{"formula": "CaTiB4C4", "sg": "P4/m", "case": "(001)-plane biaxial strain: -2%", "xc": "DFT (LDA)", "near-Fermi-level density of states (DOS, window half-width ≈ 0.2 eV) [states/eV per atom]": 0.136}
{"formula": "LiDySe2 (lithium dysprosium selenide)", "sg": "R-3m", "xc": "DFT-PBEsol", "remark": "doubtful", "near-Fermi-level density of states (DOS, window half-width ≈ 0.2 eV) [states/eV per atom]": 1.393}
{"formula": "In2PSb", "sg": "R-3m", "case": "constrained to the In2AsSb lattice", "xc": "revPBE+D3(BJ)", "near-Fermi-level density of states (DOS, window half-width ≈ 0.2 eV) [states/eV per atom]": 0.545, "avg. Fermi velocity vF [10⁵ m/s]": 7.243}
{"formula": "Ru2IrNi", "sg": "P2/m", "xc": "LAK", "near-Fermi-level density of states (DOS, window half-width ≈ 0.2 eV) [states/eV per atom]": 1.226, "avg. Fermi velocity vF [10⁵ m/s]": 3.922}
{"formula": "TaWAs2 (tantalum tungsten arsenide)", "sg": "Pmm2", "case": "uniaxial [001] strain of -0.5%", "xc": "DFT-r2SCAN", "near-Fermi-level density of states (DOS, window half-width ≈ 0.2 eV) [states/eV per atom]": 0.378, "avg. Fermi velocity vF [10⁵ m/s]": 4.642}
{"formula": "Cr2PGe", "sg": "P-6m2", "xc": "r2SCAN+rVV10", "near-Fermi-level density of states (DOS, window half-width ≈ 0.2 eV) [states/eV per atom]": 0.615, "avg. Fermi velocity vF [10⁵ m/s]": 2.437}
{"formula": "YNi2B2C", "sg": "I4/mmm", "case": "uniaxial [001] strain of -2%", "xc": "DFT-PBE", "near-Fermi-level density of states (DOS, window half-width ≈ 0.2 eV) [states/eV per atom]": 0.439, "E_strain [meV per atom]": 2.244, "uniaxial tensile stress (negative in compression) [GPa]": -3.328}
{"formula": "HgCuAs", "sg": "P4/nmm", "xc": "DFT-PBEsol", "near-Fermi-level density of states (DOS, window half-width ≈ 0.2 eV) [states/eV per atom]": 0.323}
{"formula": "TaWS4 (tantalum tungsten sulfide)", "sg": "P-6m2", "xc": "rev-vdW-DF2", "near-Fermi-level density of states (DOS, window half-width ≈ 0.2 eV) [states/eV per atom]": 0.384}
{"formula": "FeNi2Ge (iron nickel germanide)", "sg": "P4/mmm", "case": "(001)-plane biaxial strain: -2%", "xc": "DFT (LDA)", "remark": "not the ground state", "near-Fermi-level density of states (DOS, window half-width ≈ 0.2 eV) [states/eV per atom]": 0.813, "avg. Fermi velocity vF [10⁵ m/s]": 1.770, "spin polarization around the Fermi energy [%]": -72.70, "largest local spin magnetic moment μ_spin [Bohr magnetons]": 1.914}
{"formula": "L12 CuNi3", "xc": "DFT-PBEsol", "remark": "doubtful", "near-Fermi-level density of states (DOS, window half-width ≈ 0.2 eV) [states/eV per atom]": 1.171, "avg. Fermi velocity vF [10⁵ m/s]": 2.673, "spin polarization around the Fermi energy [%]": -55.99}
{"formula": "Heusler FeCo2Ge", "xc": "PW91", "remark": "doubtful", "near-Fermi-level density of states (DOS, window half-width ≈ 0.2 eV) [states/eV per atom]": 0.727, "spin polarization around the Fermi energy [%]": -47.09}
{"formula": "TaSn2S3Se3", "sg": "P3m1", "case": "at 0.5 GPa", "xc": "DFT (LDA)", "near-Fermi-level density of states (DOS, window half-width ≈ 0.2 eV) [states/eV per atom]": 0.255}
{"formula": "Cd5S2Se3", "sg": "C2/m", "xc": "DFT-PBE", "remark": "doubtful", "near-Fermi-level density of states (DOS, window half-width ≈ 0.2 eV) [states/eV per atom]": 0.091}
{"formula": "cubic Laves phase LuAl2", "sg": "Fd-3m", "case": "+0.75% biaxial strain in the (001) plane", "xc": "DFT-PBEsol", "near-Fermi-level density of states (DOS, window half-width ≈ 0.2 eV) [states/eV per atom]": 0.591}
{"formula": "TaReMoP3 (tantalum rhenium molybdenum phosphide)", "sg": "Amm2", "xc": "rVV10", "near-Fermi-level density of states (DOS, window half-width ≈ 0.2 eV) [states/eV per atom]": 0.448}
{"formula": "PbSi3C2Ge2", "sg": "Pm", "xc": "DFT-PBEsol", "near-Fermi-level density of states (DOS, window half-width ≈ 0.2 eV) [states/eV per atom]": 0.071}
{"formula": "intermetallic CoNiAl3", "sg": "R3m", "case": "(0001) biaxial strain, ε∥ = -3%, ε⊥ = 0", "xc": "DFT-PBEsol", "near-Fermi-level density of states (DOS, window half-width ≈ 0.2 eV) [states/eV per atom]": 0.879, "spin polarization around the Fermi energy [%]": -44.06, "largest local spin magnetic moment μ_spin [Bohr magnetons]": 1.032, "E_strain [meV per atom]": 21.66, "average of the two in-plane principal stresses (tension taken as positive) [GPa]": -9.406}
{"formula": "rutile MoO2", "case": "uniaxial [110] strain of -3%", "xc": "DFT (LDA)", "near-Fermi-level density of states (DOS, window half-width ≈ 0.2 eV) [states/eV per atom]": 0.654, "spin polarization around the Fermi energy [%]": 20.20, "largest local spin magnetic moment μ_spin [Bohr magnetons]": 1.426}
{"formula": "Sn2GePb", "sg": "P3m1", "xc": "PBE+SOC", "near-Fermi-level density of states (DOS, window half-width ≈ 0.2 eV) [states/eV per atom]": 0.158}
{"formula": "CuSe (copper selenide)", "case": "atomically thin sheet", "xc": "DFT-PBE", "near-Fermi-level density of states (DOS, window half-width ≈ 0.2 eV) [states/eV per atom]": 0.734}
{"formula": "MgSiNi3", "sg": "Pm-3m", "xc": "DFT-PBEsol", "near-Fermi-level density of states (DOS, window half-width ≈ 0.2 eV) [states/eV per atom]": 0.609}
{"formula": "NbN (niobium nitride)", "sg": "Fm-3m", "xc": "rSCAN", "near-Fermi-level density of states (DOS, window half-width ≈ 0.2 eV) [states/eV per atom]": 0.454}
{"formula": "intermetallic IrRhPd2", "sg": "C2/m", "xc": "DFT-PBEsol", "near-Fermi-level density of states (DOS, window half-width ≈ 0.2 eV) [states/eV per atom]": 1.459, "avg. Fermi velocity vF [10⁵ m/s]": 3.431}
{"formula": "HfMoN2 (hafnium molybdenum nitride)", "sg": "Pmm2", "xc": "DFT-PBE", "near-Fermi-level density of states (DOS, window half-width ≈ 0.2 eV) [states/eV per atom]": 0.084}
{"formula": "intermetallic MnFe3", "sg": "Pm-3m", "xc": "r2SCAN+rVV10", "near-Fermi-level density of states (DOS, window half-width ≈ 0.2 eV) [states/eV per atom]": 0.619, "avg. Fermi velocity vF [10⁵ m/s]": 4.189, "spin polarization around the Fermi energy [%]": -53.54, "largest local spin magnetic moment μ_spin [Bohr magnetons]": 3.573}
{"formula": "rutile FeF2", "case": "constrained to the MnF2 lattice", "xc": "DFT-PBEsol", "near-Fermi-level density of states (DOS, window half-width ≈ 0.2 eV) [states/eV per atom]": 1.404, "spin polarization around the Fermi energy [%]": -100, "largest local spin magnetic moment μ_spin [Bohr magnetons]": 3.431, "observed": "unstrained FeF2 (rutile, P42/mnm): ordered moment 3.93 μB (single crystal, for Fe, high-energy nonresonant magnetic x-ray diffraction)"}
{"formula": "perovskite-type YRh3B", "sg": "Pm-3m", "case": "(110)-plane biaxial strain: +4.5%", "xc": "DFT-r2SCAN", "near-Fermi-level density of states (DOS, window half-width ≈ 0.2 eV) [states/eV per atom]": 0.707, "E_strain [meV per atom]": 55.65, "average of the two in-plane principal stresses (tension taken as positive) [GPa]": 12.84}
{"formula": "Fe3CoNi", "sg": "R3m", "xc": "DFT-PBEsol", "remark": "doubtful", "near-Fermi-level density of states (DOS, window half-width ≈ 0.2 eV) [states/eV per atom]": 1.441, "spin polarization around the Fermi energy [%]": 2.79}
{"formula": "intermetallic AuAgIn", "sg": "F-43m", "xc": "DFT-PBEsol", "near-Fermi-level density of states (DOS, window half-width ≈ 0.2 eV) [states/eV per atom]": 0.390, "unscreened plasma energy averaged over polarisation directions [eV]": 8.084, "direction-averaged ρλ [10⁻¹⁶ Ω m²]": 9.127}
{"formula": "InAl2N2As", "sg": "P3m1", "xc": "DFT-r2SCAN", "near-Fermi-level density of states (DOS, window half-width ≈ 0.2 eV) [states/eV per atom]": 0.098}
{"formula": "Ga", "sg": "Cmce", "case": "-0.8% uniaxial strain along [010]", "xc": "PW91", "near-Fermi-level density of states (DOS, window half-width ≈ 0.2 eV) [states/eV per atom]": 0.211}